Computed values

r2SCAN+D3(BJ) run on In1 Se1 (space group C2/m), ε_[100] = +1%, uniaxial (remark: doubtful: it relaxed to a cell whose proportions differ from the given one's by over 8%) finished: calculated band gap = 1.2 eV [measured: unstrained In1 Se1 (γ (In1 Se1-I)): band gap 1.27 eV (298 K)]
B3LYP run on Ag1 Li2 Na2 Rb3 Te4 (space group Fmm2) finished: calculated band gap = 2.1 eV
DD-RSH-CAM run on Ba3Sr2PbO6 (space group C2) finished: calculated band gap = 4.3 eV
vdW-DF run on Re1 Se4 Ti1 (space group P2/m) finished: calculated band gap = 0.0 eV
DFT-HSE06 run on Co1 Pd1 (space group Pmma), under 20 GPa finished: calculated band gap = 0.0 eV [measured: Pd0.5Co0.5 (alloy) at ambient pressure: band gap 0 eV (metallic, no gap)]
DFT-PBEsol run on In4 Ti5 (space group I4/mmm), shear strain of +2.25% between the [100] and [001] directions finished: calculated band gap = 0.0 eV
DFT-r2SCAN run on Nb2 Sb4 Sn4 Ta1 V1 (space group I4mm) finished: calculated band gap = 0.0 eV
SCAN run on cubic GeTe (space group Fm-3m) (remark: doubtful: the gap is so narrow that the bands may be crossed or inverted) finished: calculated band gap = 0.1 eV [measured: GeTe (distorted rock salt, R3m): band gap 0.6 eV]
r2SCAN+D3(BJ) run on BiGaO3 (space group P4mm) finished: calculated band gap = 2.3 eV
DFT-HSE06 run on Pb1 Se5 Zn4 (space group I-4m2) finished: calculated band gap = 1.7 eV
DFT-HSE06 run on Co1 Fe1 Se3 (space group Cmc21) finished: calculated band gap = 0.0 eV
r2SCAN0 run on S8 Ti1 Zr3 (space group R-3m), under 3 GPa finished: calculated band gap = 1.8 eV
HSE03 run on CuAu-type InGaP2 finished: calculated band gap = 1.6 eV [measured: InGaP2 (alloy, F-43m): band gap 1.9 eV (295 K)]
sX-LDA run on B1 Mg3 N3 (space group P4/mmm) finished: calculated band gap = 0.7 eV
DFT-HSE06 run on Cd1 F6 Hf1 (space group P4/mmm), P4/mmm-ordered, unlike-pair fraction 33% finished: calculated band gap = 1.4 eV
DFT-r2SCAN run on In (space group Pm-3n) finished: calculated band gap = 0.0 eV [measured: In (phase not stated): band gap 0 eV (a metal, no gap)]